Crystal; Space group; System; Theory; Remark; Result; measured
Ba2ZrHfO6; P4/mmm; -; SevenNet-l3i5+D3(BJ) (machine-learned potential); -; ΔE_f -3.40 eV per atom; -
Sn11Si; Cm; -; GGA-PBEsol; doubtful: it includes the strain energy of another functional's geometry; ΔE_f 0.05 eV per atom; -
NaLiNb2O6; R3; under +3% shear between [0001] and [11-20]; HSE06@PBE; -; calculated energy gap 5.96 eV; -
Fe3CoB4; Pm; uniaxial [001] strain of -1%; GGA-PBE; -; "DOS within ~0.2 eV of E_F 0.711 states/eV per atom; spin polarization near E_F -72.53 %; maximum site-projected spin moment 1.264 Bohr magnetons; ΔE vs. the undeformed cell 0.613 meV per atom; axial stress under uniaxial loading (tensile positive) -2.300 GPa"; -
Pd2CoNiO4; P2/m; -; GGA-PBEsol; -; volume per atom 10.3 Å³/atom; -
ordered Cd0.5Zn0.5Te; P-4m2; -; r²SCAN; -; "modulus of rigidity (Hill average) 19.00 GPa; Young's modulus (Voigt–Reuss–Hill average) 49.94 GPa; second-order elastic constant C11 74.41 GPa; second-order elastic constant C12 22.13 GPa; second-order elastic constant C13 36.96 GPa"; -
NaVSe2; R-3m; -; MACE-MPA-0 (machine-learned potential); -; ΔE_f -0.87 eV per atom; -
Pb2ZrSiO6; P4mm; -; GGA-PBE; doubtful: it includes the strain energy of another functional's geometry; ΔE_f -2.09 eV per atom; -
ordered Pd2Ge0.5Si0.5; P-6m2; -; GGA-PBEsol; -; volume per atom 14.2 Å³/atom; -
Ni2Sn; P63/mmc; at a pressure of 10 GPa; vdW-DF-cx; -; volume per atom 13.0 Å³/atom; -
LiCa2LaTi4O12; I4/mmm; at 4 GPa; DFT-LDA; -; dilatation ΔV/V -1.869 %; -
rhombohedral antimony selenide; -; -; SevenNet-l3i5+D3(BJ) (machine-learned potential); -; volume per atom 25.9 Å³/atom; Sb2Se3 (Pnma): volume = 26.92 Å³/atom (diffraction)
CoNi2Si6; I4/mmm; -; PW91; doubtful: it includes the strain energy of another functional's geometry; ΔE_f -0.37 eV per atom; -
ZrNiGeSi; Pmn21; -; GGA-PBEsol; -; "crystallographic density D_x 7.004 g/cm³; average nearest-neighbor distance 2.446 Å; lattice constant a 3.897 Å; cell length b 5.740 Å; lattice parameter c 5.313 Å; mean distance d_avg of the 12 nearest atoms from the Zr site 2.909 Å"; -
rubidium-intercalated graphite (RbC8); -; uniaxial [010] strain of -2.25%; r²SCAN; -; "ΔE vs. the undeformed cell 13.04 meV per atom; axial stress under uniaxial loading (tensile positive) -14.16 GPa"; -
rock-salt TiN; Fm-3m; -; DFT-LDA; -; volume per atom 9.1 Å³/atom; volume = 9.51 Å³/atom (diffraction)
tellurium-I; -; -; r²SCAN+D3(BJ); -; calculated E_g (direct) 0.328 eV; band gap = 0.33 eV (298 K)
Ge3N4; P31c; -; SevenNet-l3i5 (machine-learned potential); -; volume per atom 12.8 Å³/atom; -
Al7P6As; Cm; -; GGA-PBEsol; -; "transverse acoustic velocity v_T in polycrystalline form 4.178 km s⁻¹; Debye temperature from elastic wave velocities 503.8 K"; -
AlBN2; Pmc21; uniaxial [100] strain of +2%; DFT-LDA; -; volume per atom 7.9 Å³/atom; -
tungsten mononitride (WN); P63mc; biaxial ε_∥ = -1.2%, (0001) plane; GGA-PBE; -; softest optical mode frequency at q = 0 (negative if unstable) 81.26 cm-1; -
TiMoC; P3m1; -; SevenNet-0 (machine-learned potential); -; volume per atom 12.8 Å³/atom; -
Li4AsH; I41/a; uniaxial [001] strain of -0.75%; r²SCAN+D3(BJ)-ATM; -; volume per atom 14.7 Å³/atom; -
MnRuPtCo; P4mm; cell parameters taken from MnFePtCo; DFT-LDA; -; "DOS within ~0.2 eV of E_F 1.420 states/eV per atom; Fermi-surface average of v_F 2.024 10⁵ m/s; spin polarization near E_F -12.74 %; maximum site-projected spin moment 3.053 Bohr magnetons"; -